DFT results

DFT (r2SCAN) run on SrCoSi (P4/nmm) finished: volume = 23 Å³/atom
r2SCAN+rVV10 run on Bi2Ge5Te8 (P-3m1) finished: volume = 29 Å³/atom
DFT (r2SCAN) run on ZnBeS2 (R3m) finished: volume = 17 Å³/atom
r2SCAN+U run on Cs2BiCl6 (Fm-3m) finished: volume = 33 Å³/atom
DFT (r2SCAN) run on Er4InSb5 (R-3m) finished: volume = 29 Å³/atom
hybrid DFT (HSE06) run on NaUN2 (R-3m) finished: volume = 15 Å³/atom
r2SCAN+U run on Cd2Ni3O5 (R-3m) finished: volume = 11 Å³/atom
DFT (PBE) run on Cs2EuMg2Te4 (Ima2) finished: volume = 43 Å³/atom
DFT (r2SCAN) run on LuPtSn (P-62m) finished: volume = 21 Å³/atom
DFT (PBE) run on NaSrP (P-62m) finished: volume = 26 Å³/atom
r2SCAN+rVV10 run on NaIn5Se5S3 (R3m) finished: volume = 25 Å³/atom
r2SCAN+rVV10 run on CuFeSe2 (I-42d) finished: volume = 21 Å³/atom [expt.: CuFeSe2 (P-42c): volume = 21.12 Å³/atom (diffraction)]
DFT (PBE) run on Nb3Ni9Al4 (Pm-3m) finished: volume = 13 Å³/atom
DFT (r2SCAN) run on LiAgFe2Te4 (Pm) finished: volume = 29 Å³/atom
r2SCAN+rVV10 run on Zr3O4TeS (I4mm) finished: volume = 15 Å³/atom
r2SCAN+rVV10 run on Cs2PdO2 (Immm) finished: volume = 20 Å³/atom
r2SCANh run on Sr2InNbO6 (Fm-3m) finished: volume = 14 Å³/atom [expt.: Sr2InNbO6 (P21/c): volume = 13.35 Å³/atom (diffraction)]
DFT (r2SCAN) run on SrPdIn2 (Cmcm) finished: volume = 25 Å³/atom
hybrid DFT (HSE06) run on LiYS2 (R-3m) finished: volume = 20 Å³/atom
r2SCAN+rVV10 run on RbNiI3 (P63/mmc) finished: volume = 35 Å³/atom
HSE06+D3 run on SrGeOTeS (P212121) finished: volume = 23 Å³/atom
DFT (r2SCAN) run on V3Ru3Ir2 (Cmmm) finished: volume = 14 Å³/atom
DFT (r2SCAN) run on LaEuO3 (P3m1) finished: volume = 15 Å³/atom
r2SCAN+U run on Lu2NiCoO6 (P21/c) finished: volume = 10 Å³/atom